crystal	space group	case	functional	result	lab value
AgGaSeTe	-	sheet, on the lattice of InGaSeTe	GGA-PBEsol	average nearest-neighbor distance ⟨d<sub>NN</sub>⟩ 2.558 Å; geometric thickness (center to center of the outermost atoms) 4.885 Å; mean Ag-site bond distance (CN = 4) 2.620 Å	-
Cd<sub>2</sub>MgSe<sub>3</sub>	P2<sub>1</sub>	-1% strain applied along the [010] axis	r2SCAN meta-GGA	directionally averaged hole effective mass (harmonic mean) 0.422 m_0; ΔE vs. the undeformed cell 0.379 meV/atom; uniaxial stress (tension positive) -0.430 GPa	-
PtAgCu2	R-3m	-	PET-OMat-S (machine-learned potential)	Hill shear modulus 50.18 GPa; Hill-averaged Young's modulus 135.4 GPa; C11 243.4 GPa; C12 114.1 GPa; C13 101.7 GPa; C33 224.8 GPa	-
indium gallium zinc oxide (InGaZnO<sub>4</sub>)	R3m	-	GGA-PBE	calculated band gap E<sub>g</sub> 1.36 eV	InGaZnO4 (R-3m): band gap = 3.27 eV (powder, optical gap)